{"formula": "NaPt₃Al", "sg": "No. 191", "xc": "PW91", "remark": "doubtful", "density of states within about 0.2 eV of the Fermi level [states/eV per atom]": 0.328}
{"formula": "La₂Mn₂N₃Cl₃", "sg": "No. 187", "xc": "r2SCAN", "density of states within about 0.2 eV of the Fermi level [states/eV per atom]": 0.161, "spin polarisation near the Fermi level [%]": 11.68, "largest spin moment on one atom [μB]": 4.138}
{"formula": "NbW₂CN₂", "sg": "No. 187", "case": "-0.8% biaxial strain in the (0001) plane", "xc": "PBE", "density of states within about 0.2 eV of the Fermi level [states/eV per atom]": 0.292}
{"formula": "In₂AlN₂Sb", "sg": "No. 156", "xc": "revPBE+D3(BJ)", "remark": "doubtful", "density of states within about 0.2 eV of the Fermi level [states/eV per atom]": 0.186}
{"formula": "marcasite-type NiAs₂", "case": "+1.6% biaxial strain in the (001) plane", "xc": "r²SCAN+rVV10", "density of states within about 0.2 eV of the Fermi level [states/eV per atom]": 0.379}
{"formula": "B2 PtAl", "xc": "LDA", "density of states within about 0.2 eV of the Fermi level [states/eV per atom]": 0.331, "mean Fermi velocity [10⁵ m/s]": 9.432}
{"formula": "NbMoSe₄", "sg": "No. 187", "case": "+1.5% biaxial strain in the (0001) plane", "xc": "rev-vdW-DF2", "density of states within about 0.2 eV of the Fermi level [states/eV per atom]": 0.488, "energy relative to the unstrained cell [meV/atom]": 5.302, "mean in-plane stress, positive in tension [GPa]": 2.814}
{"formula": "rock-salt HfC", "xc": "PBE", "density of states within about 0.2 eV of the Fermi level [states/eV per atom]": 0.142, "shear modulus (Hill average) [GPa]": 184.6, "Young's modulus (Hill average) [GPa]": 441.2, "elastic constant C11 [GPa]": 510.4, "elastic constant C12 [GPa]": 106.4, "elastic constant C44 [GPa]": 173.9, "experiment": "shear modulus 193 GPa (polycrystal, 298 K, C/Hf 0.967, adjusted to zero porosity), Young's modulus 464 GPa, C11 500 GPa (B1 NaCl, 298 K), C12 114 GPa (B1 NaCl, 298 K), C44 180 GPa"}